crystal; space group; method; result; experiment
tetragonal Pt5GeP; P4/mmm; r2SCAN; "width of the photon-energy range with indefinite permittivity 0.00 eV; CIELAB chroma 3; lightness L* 81; a* 1; b* value -3; lowest plasma energy E_p over electric-field directions 3.13 eV"; -
rhombohedral MgNaH3; R-3c; r2SCAN; mean atomic volume 11.0 Å^3/atom; MgNaH3 (Pnma): volume 11.38 Å³/atom (diffraction)
RbMgBr3; P63/mmc; r2SCAN+rVV10; total magnetic moment per atom 0.00 μB per atom; -
tetragonal FeYC; P4_2/mmc; r2SCAN; mean atomic volume 16.0 Å^3/atom; -